Calculated properties

When Al1 C1 Hf1 Zr1 (space group P-3m1) (constrained to the ZrNbAlC lattice) is calculated with LDA, the density of states within about 0.2 eV of the Fermi energy is 0.365 states/eV per atom. We ran HISS on Ga1 N4 Sc2 Y1 (space group C2/m) and found that its V/N is 11.6 A^3/atom. Experimentally, unstrained Pd (Fm-3m) has a volume of 14.71 Å³/atom (diffraction). We ran PET-OMat-S (machine-learned potential) on palladium ((110) biaxial strain, ε = +0.8%) and found that its V/N is 15.4 A^3/atom. When Mg1 Pb2 Se4 Sn1 (space group P2/m) is calculated with HISS, the V/N is 26.5 A^3/atom. When C4 Ca1 Hg1 N4 S4 (space group I-4) is calculated with PBEsol, the average electron effective mass is 1.66 m_0. We ran PET-MAD-S 1.6 (machine-learned potential) on Al1 K1 Si1 (space group P-6m2) and found that its shear modulus (VRH average) is 27.40 GPa, its modulus of elasticity (Hill average) is 66.26 GPa, its elastic stiffness constant C11 is 122.4 GPa, its elastic stiffness constant C12 is 37.05 GPa, its elastic stiffness constant C13 is 7.07 GPa and its elastic stiffness constant C33 is 45.62 GPa. We ran PET-MAD-S 1.6 (machine-learned potential) on Hf4PdGa (space group I422) and found that its elastic stiffness constant C44 is 64.12 GPa, its ν_H is 0.338, its polycrystalline longitudinal elastic wave velocity v_l is 3.781 km/s, its v_t (polycrystal) is 1.870 km/s and its θ_D^el is 231.4 K. When Au1 Ir2 Ti1 (space group P4/mmm) is calculated with HSE12, the density of states within about 0.2 eV of the Fermi energy is 0.522 states/eV per atom and the average Fermi velocity is 4.402 10⁵ m/s. When Ga2 Se2 Te2 Zn1 (space group C2) is calculated with HSE06, the mean separation ⟨d⟩ between gallium and its 4 closest neighbors is 2.532 angstrom. When BiSbAs2 (space group R3m) (-1% uniaxial strain along [1-100]) is calculated with rVV10, the density of states within about 0.2 eV of the Fermi energy is 0.178 states/eV per atom, the total energy per atom referenced to zero strain is 0.534 meV per atom and the uniaxial stress (tension positive) is -0.583 GPa. We ran r2SCAN on CsNbCl6 (space group R-3m) (remark: doubtful) and found that its orientationally averaged effective hole mass (harmonic average) is 2.146 m_0. When RbInO2 (space group R3m) is calculated with mTASK (remark: doubtful), the orientationally averaged effective hole mass (harmonic average) is 1.966 m_0. When Ca1 Cu1 Sb1 (space group P63/mmc) is calculated with MS0, the density of states within about 0.2 eV of the Fermi energy is 0.174 states/eV per atom. When Au2 Ga1 Sr1 (space group R-3m) is calculated with r2SCAN, the density of states within about 0.2 eV of the Fermi energy is 0.410 states/eV per atom, the average Fermi velocity is 8.922 10⁵ m/s, the orientationally averaged unscreened plasma frequency is 6.449 eV, the free-carrier plasma energy in the ab plane is 7.652 eV, the directionally averaged resistivity–mean free path product is 12.12 10⁻¹⁶ Ω m² and the basal-plane ρλ is 8.776 10⁻¹⁶ Ω m². We ran vdW-DF2 on Br1 I5 P3 Rh3 (space group P31m) (remark: without LO-TO splitting) and found that its top zone-centre optical mode is 370 cm⁻¹. We ran PBEsol on MnCoNiTl (space group F-43m) and found that its wavenumber of the lowest-lying optical phonon at the Brillouin zone centre (negative if imaginary) is 173.4 cm⁻¹.